First-principles data

Formula; Space group; experimental value; Theory; Volume [Å³/atom]
MgMn3P4O14; P2_1/c; -; r2SCAN+U; 11.3
PdGeTe3; C2/m; -; r2SCAN+rVV10; 30.2
BeSiO3; Ibam; -; DFT (r2SCAN); 10.5
Hg2KBr4; P1; -; r2SCAN+rVV10; 33.1
YZnGa; Immm; -; DFT (r2SCAN); 20.1
MoScMgO4; Imma; -; r2SCAN+U; 12.0
MnMg3O4; Cmmm; -; r2SCAN+U; 9.8
Sr2O5S; C2/m; -; DFT (r2SCAN); 15.4
ZnCuPt3; C2/c; -; DFT (r2SCAN); 14.2
Y2Zr3Ni4; P21/c; -; DFT (r2SCAN); 19.0
AlCuFrF6; Imma; -; DFT (r2SCAN); 14.6
Au5Ag2Pt; Pbam; -; DFT (r2SCAN); 17.1
Cs6PbSe4; P63mc; -; r2SCAN+rVV10; 42.8
Sn4BiSb2; R-3m; -; r2SCAN+rVV10; 29.6
NpBiRb2Se4; P2/m; -; r2SCAN+rVV10; 31.9
ZnCuPtBa; R3m; -; DFT (r2SCAN); 23.1
CuLuB5O10; Ibam; CuLuB5O10 (Iba2): volume 9.70 Å³/atom (diffraction); DFT (r2SCAN); 9.7
TiPt4Zn2Ga; P4/mmm; -; DFT (r2SCAN); 14.7
BiAc2H3; C2/m; -; DFT (r2SCAN); 21.8
Cr2GdNaO8; I-4m2; -; DFT (r2SCAN); 13.5
PuCdPN; R-3m; -; DFT (r2SCAN); 18.6
RbAgPS3; C2/m; -; r2SCAN+rVV10; 24.9
V3Nb2Si4; P2_1/c; -; DFT (r2SCAN); 13.9
Ca2Zn4InAl3; P-4m2; -; DFT (r2SCAN); 20.1